| Formula | Space group | Case | experiment | Method | Remark | VBM depth below vacuum [eV] |
|---|---|---|---|---|---|---|
| syngenite K2Ca(SO4)2·H2O (010) surface | - | outermost layer K, subsurface 2 O, from the bulk band edges | - | DFT-HSE06 | - | 6.70 |
| zircon-type GdVO4 (100) surface | - | outermost layer O, subsurface GdVO2, from the bulk band edges | - | DFT-r2SCAN | - | 7.91 |
| TeF4 (102) surface | P212121 | outermost layer F, subsurface 2 F, F and Te2F3, from the bulk band edges | - | DFT-HSE06 | - | 9.06 |
| barium calcium telluride (Ba2CaTe3) | P-3m1 | (10-10) facet, outermost layer Te (out of BaTe), subsurface Ba (out of BaTe) and CaTe, from the bulk band edges | - | DFT-HSE06 | - | 6.08 |
| cesium tin iodide (Cs2SnI6) | Fm-3m | (331) facet, outermost layer CsI3, subsurface Sn, from the bulk band edges | Cs2SnI6 (Fm-3m): ionisation energy 5.94 eV (powder, 300 K, UPS) | r²SCAN+rVV10 | - | 5.70 |
| B1 NaCl (110) surface | - | outermost layer NaCl, subsurface NaCl, from the bulk band edges | NaCl (Fm-3m): ionisation energy 8.54 eV (photoelectric threshold) | DFT-r2SCAN | - | 7.04 |
| K2SrNb6Cl18 | R-3 | (10-11) surface, ending in Cl over 2 Cl, from the bulk band edges | - | DFT-HSE06 | - | 5.35 |
| DyPS4 (101) surface | I41/acd | outermost layer 3 S, subsurface Dy2S2, from the bulk band edges | - | DFT-HSE06 | 4f levels left out | 6.66 |